Experiment gives KMnF3 (Pm-3m) a C44 of 25.6 GPa (cubic, single crystal, Brillouin scattering). With r2SCAN0, we obtain for cubic perovskite KMnF3 in Pm-3m an elastic stiffness constant C33 of 138 GPa, an elastic stiffness constant C44 of 26.6 GPa and an elastic stiffness constant C66 of 26.6 GPa.
Experimentally, CuSiO3·H2O (R-3) has a band gap of 3.8 eV (rhombohedral dioptase, hexahydrate, powder, 300 K, UV-VIS reflectance). Calculations on CuSiO3·H2O in R-3 with HSE06 yield a computed smallest direct band-gap energy Eg,dir of 4.33 eV.
In experiments on Rb3Ti3O(PO4)3(P2O7) (Pca21), the band gap is 3.54 eV (orthorhombic, UV-Vis diffuse reflectance). With HSE06+D3, we obtain for Rb3Ti3O(PO4)3(P2O7) in Pca21 a computed VBM–CBM gap of 4.50 eV.
Calculations on double perovskite Ba2YbTaO6 with r2SCAN+rVV10 yield a net spin moment of 0.10 Bohr magnetons per atom.
In experiments on Cs2TeBr6 (Fm-3m), the optical gap is 2.2 eV (optical). With PBE0, we obtain for vacancy-ordered double perovskite cesium tellurium bromide in Fm-3m, #225 a computed VBM–CBM gap of 3.45 eV.
Calculations on Re2Al in I4/mmm, #139 with optB88-vdW yield a formation enthalpy of -0.25 eV per atom.
With RPBE, we obtain for Mo2N (dimolybdenum nitride) in I41/amd, #141 a net spin moment of 0.00 Bohr magnetons per atom.
Calculations on corundum-type Ti2O3 in R-3c with RPBE yield a Ti spin moment of 0.00 Bohr magnetons.
Experimentally, Ca3Al2Si3O12 (Ia-3d) has a Debye temperature of 816 K (single crystal, from elastic constants, mean sound speed from measured single-crystal elastic constants). Calculations on Ca3Al2Si3O12 garnet with HSE06+D3 yield a characteristic Debye temperature Θ of 843 K.
As measured, PrPt (Cmcm) has a formation enthalpy of -206.9 kJ/mol (298 K, high temperature calorimetry). Calculations on PrPt in Pnma, #62 with vdW-DF2 yield a formation enthalpy of -1.34 eV per atom.
Measurements on AgGaS2 (I-42d) find a volume of 21.30 Å³/atom (diffraction). Calculations on chalcopyrite AgGaS2 in I-42d with revPBE yield a mean atomic volume of 22.8 Å^3/atom.
With revPBE+D3, we obtain for BaMnO3 in P63mc (remark: of the electrons alone, at long wavelengths) a refractive index (RI) of 2.38 and a Δn of 0.777.